When 2H-WSe2 (P63/mmc) is calculated with AM05 (remark: it relaxed far from the starting structure), the volume per atom is 32 Å³/atom. In the lab, it shows a volume of 20.15 Å³/atom (diffraction).
When GdAgGe (P-62m) is calculated with AM05, the volume per atom is 20 Å³/atom. Measurements on it find a volume of 20.92 Å³/atom (diffraction).
We ran PBE0 on calcium dihydroxide (Ca(OH)2) (P-3m1) and found that its volume per atom is 11 Å³/atom. As measured, it has a volume of 10.97 Å³/atom (298 K, diffraction).
When La5Ge3 (P63/mcm) is calculated with rVV10, the volume per atom is 31 Å³/atom.
We ran rVV10 on alpha-ditantalum carbide and found that its volume per atom is 14 Å³/atom. As measured, it has a volume of 13.77 Å³/atom (293 K, diffraction).
When BiO(IO3) (Pca21) is calculated with AM05, the volume per atom is 15 Å³/atom. Measurements on it find a volume of 14.96 Å³/atom (296 K, diffraction).
When spinel-type dipotassium tetracyanozincate is calculated with r2SCAN, the volume per atom is 22 Å³/atom. Experiment gives it a volume of 22.41 Å³/atom (diffraction).
We ran vdW-DF3-opt2 on lutetium manganite (LuMnO3) (P63cm) and found that its volume per atom is 12 Å³/atom. Experimentally, it has a volume of 11.98 Å³/atom (diffraction).